Computed values

Task: estimate the r²SCAN+U result for Na3Cr3Ti2O10 (Cm).
Answer: magnetic moment per atom 0.00 μB per atom

Task: estimate the DFT-r2SCAN result for Bi₂EuO₄Br (P4/mmm).
Answer: ρ 8.33 g/cm³, decomposition energy (negative if stable) -87 meV atom⁻¹ and E_coh 4.39 eV per atom

Task: estimate the DFT-PBEsol result for BaGe₆ (R3̄c) (compare: mixture).
Answer: volume calculated with the PBEsol functional 24.64 A^3/atom and PBEsol formation energy -0.148 eV per atom
When BaGe6 (Cmcm) is measured, the volume is 22.73 Å³/atom (293 K, diffraction).

Q: What does DFT-HSE06 give for Na4Li11Nb5O20 (I-4)?
A: The magnetic moment per atom is 0.00 μB per atom.

Task: estimate the DFT-r2SCAN result for La3Pt2Sn3 (Cmcm).
Answer: formation enthalpy -0.92 eV per atom

Q: What does DFT-r2SCAN give for Zr2Mn3Ni (R-3m)?
A: The V/N is 16.0 A^3/atom.

Q: What does PBEsol, Reuss's bound at 300 K give for Li5TaO5 (I-4)?
A: The Reuss lower bound on the bulk modulus at room temperature from GGA-PBEsol is 83.9 GPa.

Task: estimate the DFT-r2SCAN result for Ir₂Th (Fd3̄m).
Answer: formation enthalpy -0.86 eV per atom
In the lab, Ir2Th (Fd-3m) shows a formation enthalpy of -234 kJ/mol (high-temperature direct synthesis calorimetry).

Q: What does DFT-r2SCAN give for FeCrB₃ (Cmcm)?
A: The formation enthalpy is -0.31 eV per atom.

Q: What does DFT-PBE give for CdPdDy (P6̄2m) (remark: 4f moments left out)?
A: The magnetic moment per atom is 0.00 μB per atom.

Task: estimate the DFT-r2SCAN result for VGaO₄ (Cmcm) (spin-paired calculation).
Answer: ρ 4.46 g/cm³ and E_coh 5.48 eV per atom

Q: What does r²SCAN+rVV10 give for MgCaTe₂ (P3m1)?
A: The ρ is 3.98 g/cm³, the decomposition energy (negative if stable) is 115 meV atom⁻¹ and the E_coh is 3.62 eV per atom.

Q: What does r²SCAN+rVV10 give for MnBe₃Te₄ (I4̄2m)?
A: The ρ is 5.03 g/cm³, the decomposition energy (negative if stable) is 43 meV atom⁻¹ and the E_coh is 3.58 eV per atom.

Task: estimate the r²SCAN+rVV10 result for CdKBr₃ (R3̄).
Answer: ρ 3.95 g/cm³, decomposition energy (negative if stable) 52 meV atom⁻¹ and E_coh 2.73 eV per atom

Q: What does r²SCAN+rVV10 give for Ag₁₇Ba₂ (R3̄m)?
A: The formation enthalpy is -0.09 eV per atom.

Q: What does DFT-r2SCAN give for Mg2Al2SbN5 (P21)?
A: The calculated electronic band gap is 2.76 eV.